First-principles data

compound & space group & theory & shear modulus of a randomly oriented polycrystal [GPa] & aggregate Young's modulus [GPa] & orientation-averaged Poisson's ratio & elastic stiffness constant C11 [GPa] & elastic stiffness constant C12 [GPa] & elastic stiffness constant C13 [GPa] & measured \\
\hline
pyrite-type NiS2 & Pa-3 & DFT-PBE & 50.4 & 129 & 0.274 & 152 & 66.5 & 66.5 & - \\
hcp Ru & P63/mmc & DFT-PBEsol & 216 & 538 & 0.243 & 630 & 206 & 191 & shear modulus = 170 GPa (296 K), Young's modulus = 411.88 GPa, Poisson's ratio = 0.25 (hcp, 298 K, annealed), C11 = 569.9 GPa (hcp, single crystal, 173 K), C12 = 188 GPa (hcp, 300 K), C13 = 168.2 GPa (hcp) \\
alpha-Zr & - & r2SCAN+D4 & 41.2 & 108 & 0.312 & 155 & 63.7 & 64.0 & shear modulus = 34 GPa (polycrystal), Young's modulus = 96 GPa (hcp), Poisson's ratio = 0.35 (α), C11 = 143.4 GPa (single crystal, ultrasonic), C12 = 72.8 GPa (single crystal, ultrasonic), C13 = 65.88 GPa (hcp, single crystal, 298 K) \\
B2 CoAl & Pm-3m & vdW-DF2 & 101 & 251 & 0.241 & 267 & 109 & 109 & Young's modulus = 294 GPa (B2) \\
Bi2Ga4O9 & Pbam & DFT (LDA) & 55.6 & 141 & 0.273 & 134 & 78.5 & 63.0 & - \\
C15 GdAl2 & - & optB86b-vdW & 61.7 & 146 & 0.187 & 166 & 33.8 & 33.8 & C11 = 169.3 GPa (4 K, measured elastic constants), C12 = 34.92 GPa (4 K, measured elastic constants) \\
GdB6 & No. 221 & AM05 & 95.9 & 243 & 0.266 & 477 & 21.3 & 21.3 & Young's modulus = 209 GPa (polycrystal, 96.7% dense), C11 = 467 GPa (single crystal, 200 K, ultrasonic), C12 = 51 GPa (single crystal, 200 K, ultrasonic) \\
Be & No. 194 & BLYP & 151 & 320 & 0.0591 & 299 & 24.9 & 21.4 & shear modulus = 144.8 GPa, Young's modulus = 287 GPa (298 K, I-70 grade), Poisson's ratio = 0.08 (I-70A commercial grade), C11 = 292.3 GPa (hcp, single crystal), C12 = 26.7 GPa (hcp, single crystal, 298 K), C13 = 14 GPa (hcp, single crystal, 298 K) \\